DFT (r2SCAN) predicts that PbTiO3 in Pm-3m (at 20 GPa) has a Poisson's ratio (Hill average) of 0.294, a longitudinal speed of sound in a polycrystal of 7.094 km/s, a transverse speed of sound in a polycrystal of 3.830 km/s and an elastic Debye temperature of 569.1 K. In experiments on PbTiO3 (perovskite, P4mm) at ambient pressure, the Poisson's ratio is 0.2 (ceramic, approximate). In experiments on PbTiO3 (P4mm) at ambient pressure, the Debye temperature is 337 K (polycrystal, calorimetric, specific heat).